{"compound": "beryllium mercury sulfide (BeHg3S4)", "space_group": "I-42m, no. 121", "system": "-1% equibiaxial strain in (001)", "method": "HISS", "computed band gap [eV]": 1.9}
{"compound": "In3Al2Sb3As2", "space_group": "R3m", "system": "at 1.5 GPa", "method": "r2SCAN+SOC", "computed band gap [eV]": 0.0}
{"compound": "lanthanum molybdenum oxide (La6MoO12)", "space_group": "R-3, no. 148", "system": "at a pressure of 2 GPa", "method": "LAK", "computed band gap [eV]": 2.8}
{"compound": "Mg3Pd6Ag2Au intermetallic", "space_group": "C2/m, no. 12", "system": "-0.8% equibiaxial strain in (001)", "method": "MVS", "computed band gap [eV]": 0.0}
{"compound": "indium titanium chloride (In2TiCl6)", "space_group": "C2/m, no. 12", "method": "HSE06", "computed band gap [eV]": 2.0}
{"compound": "TaFeNiAl intermetallic", "space_group": "F-43m, no. 216", "system": "constrained to the TaFeIrAl lattice", "method": "HSE06", "computed band gap [eV]": 0.0}
{"compound": "barium magnesium bismuth fluoride (BaMgBiF)", "space_group": "P4/nmm, no. 129", "method": "AM05", "computed band gap [eV]": 1.2, "experiment": "band gap = 0.9 eV (LaOAgS-type (1111) tetragonal, powder, diffuse reflectance)"}
{"compound": "La2B2O4SeS", "space_group": "Cm, no. 8", "method": "r²SCAN", "computed band gap [eV]": 3.1}
{"compound": "CsMgBr3", "space_group": "P63/mmc", "method": "LDA", "computed band gap [eV]": 3.8}
{"compound": "SnPtS3Te", "space_group": "Pm", "method": "HSE06+D3(BJ)", "computed band gap [eV]": 0.8}
{"compound": "scandium rhodium nickel boride (ScRh2NiB)", "space_group": "P4/mmm, no. 123", "system": "-3% equibiaxial strain in (110)", "method": "TPSS", "computed band gap [eV]": 0.0}
{"compound": "Ti2NiAl3 intermetallic", "space_group": "R-3m, no. 166", "system": "constrained to the Ti2PdAl3 lattice", "method": "HSE06", "computed band gap [eV]": 0.0}
{"compound": "tin carbide (Sn5C3)", "space_group": "I-42m, no. 121", "method": "HSE06", "computed band gap [eV]": 0.0}
{"compound": "Ga4CdP4Se", "space_group": "R3m, no. 160", "system": "[0001] axis strained uniaxially by -1%", "method": "DD-r2SCANH", "computed band gap [eV]": 2.3}
{"compound": "CoAgTe4", "space_group": "P2/m", "system": "at 0.5 GPa", "method": "BLYP", "computed band gap [eV]": 0.0}
{"compound": "SnInAlSrO6", "space_group": "R3, no. 146", "method": "r2SCAN+D3(BJ)-ATM", "computed band gap [eV]": 2.7}
{"compound": "cesium potassium cobalt selenide (CsK2Co3Se6)", "space_group": "C2/m, no. 12", "method": "LDA", "computed band gap [eV]": 0.4}
{"compound": "TiO2-II", "space_group": "Pbcn", "system": "-1.5% biaxial strain in the (001) plane", "method": "DD-r2SCANH", "computed band gap [eV]": 4.3, "experiment": "TiO2 (Pbcn): optical gap = 3.18 eV (nanostructure, roughly, taken as an indirect gap, at an unstated temperature, by EELS and diffuse reflectance, on a nanocrystalline powder)"}
{"compound": "V2W intermetallic", "space_group": "I4/mmm, no. 139", "method": "r2SCAN+rVV10", "computed band gap [eV]": 0.0}
{"compound": "GaBP2", "space_group": "P3m1, no. 156", "system": "+1.6% equibiaxial strain in (10-10)", "method": "HSE06", "computed band gap [eV]": 0.9}
{"compound": "RuRbKO2Cl4", "space_group": "I-4m2, no. 119", "method": "M06-2X", "computed band gap [eV]": 6.1}
{"compound": "NbSiP", "space_group": "P4/nmm, no. 129", "method": "r²SCAN", "computed band gap [eV]": 0.0}
{"compound": "dipotassium ditelluride", "space_group": "Pbam, no. 55", "system": "-0.8% equibiaxial strain in (001)", "method": "LDA (VWN)", "computed band gap [eV]": 0.6}
{"compound": "lithium indium gallium selenide (Li2InGaSe4)", "space_group": "I-4, no. 82", "system": "constrained to the Li2InGaS4 lattice", "method": "PBEsol", "computed band gap [eV]": 2.2}
{"compound": "Sr5MgS6", "space_group": "C2/m", "system": "+1.2% uniaxial strain along [010]", "method": "LDA", "computed band gap [eV]": 2.3}
{"compound": "Cs4Cu3Ag intermetallic", "space_group": "Pmm2, no. 25", "system": "+2% equibiaxial strain in (001)", "method": "PBEsol", "computed band gap [eV]": 0.0}
{"compound": "titanium tantalum carbide (TiTa2C3)", "space_group": "Immm, no. 71", "method": "PBEsol", "computed band gap [eV]": 0.0}
{"compound": "potassium silver oxide (KAgO2)", "space_group": "C2/c, no. 15", "system": "+1% equibiaxial strain in (001)", "method": "PBEsol", "computed band gap [eV]": 1.3}
{"compound": "ScMo5", "space_group": "C2/m", "system": "+1.5% biaxial strain in the (001) plane", "method": "HSEsol", "computed band gap [eV]": 0.0}
{"compound": "PdAlSn intermetallic", "space_group": "F-43m, no. 216", "method": "MS2", "computed band gap [eV]": 0.0}
{"compound": "lithium thallium iodide (Li2TlI3)", "space_group": "P-4m2, no. 115", "system": "at a pressure of 4 GPa", "method": "HSE06", "computed band gap [eV]": 3.2}
{"compound": "Zn3MgSTe3", "space_group": "Amm2, no. 38", "method": "PBEsol", "computed band gap [eV]": 0.4}